{"formula": "Cu2CdGeS4", "sg": "Pc", "measured": "Cu2CdGeS4 (orthorhombic, Pmn21): density 4.6067 g/cm³ (X-ray density)", "xc": "r2SCAN+rVV10", "crystallographic density Dx [g/cm3]": 4.67, "energy above the convex hull of competing phases [meV/atom]": 10, "cohesion energy [eV per atom]": 3.75}
{"formula": "AlGeHLa", "sg": "P3m1, No. 156", "xc": "DFT (PBEsol)", "crystallographic density Dx [g/cm3]": 5.66, "Fermi-level density of states [per eV per atom]": 0.51}
{"formula": "SnYb2", "sg": "P6_3/mmc, No. 194", "measured": "volume 29.41 Å³/atom (diffraction)", "xc": "DFT (r2SCAN)", "volume [Å³/atom]": 28.0}
{"formula": "ordered Na0.5Li0.5F", "sg": "R-3m, No. 166", "xc": "derived from r2SCAN and from harmonic phonons (PBEsol)", "harmonic volumetric lattice heat capacity CV/V at 298 K (PBEsol) [MJ/(m³·K)]": 3.61}
{"formula": "defect chalcopyrite zinc thiogallate", "case": "temperature: 300, bands: hse06, carriers: holes, doping: 19", "xc": "strained cells' stresses (r2SCAN)", "AMSET input longitudinal modulus [GPa]": 94}
{"formula": "AcClO2Pb", "sg": "Cmcm, No. 63", "xc": "DFT (r2SCAN)", "ΔEf [eV per atom]": -2.57}
{"formula": "KCuI2", "sg": "I4/mcm", "xc": "r2SCAN+rVV10", "remark": "without LO-TO splitting", "highest Γ-point phonon frequency [1/cm]": 157}
{"formula": "BRhRu2Y", "sg": "P4/mmm, No. 123", "xc": "DFT (PBEsol)", "crystallographic density Dx [g/cm3]": 9.41, "Fermi-level density of states [per eV per atom]": 0.64}
{"formula": "InPt3", "sg": "I4/mmm, No. 139", "measured": "InPt3 (yixunite, Pm-3m): density 18.33 g/cm³ (given as specific gravity)", "xc": "DFT (r2SCAN)", "crystallographic density Dx [g/cm3]": 17.82, "energy above the convex hull of competing phases [meV/atom]": 75, "cohesion energy [eV per atom]": 5.22, "Fermi-level density of states [per eV per atom]": 0.77}
{"formula": "CaPbSn", "sg": "Cmcm, No. 63", "xc": "DFT (r2SCAN)", "ΔEf [eV per atom]": -0.45}
{"formula": "Hf2AsTe4Br", "sg": "Pmm2", "xc": "rev-vdW-DF2", "computed bandgap energy [eV]": 0.00}
{"formula": "Au3AsSe3", "sg": "R3c", "xc": "r2SCAN+rVV10", "remark": "without LO-TO splitting", "highest Γ-point phonon frequency [1/cm]": 248}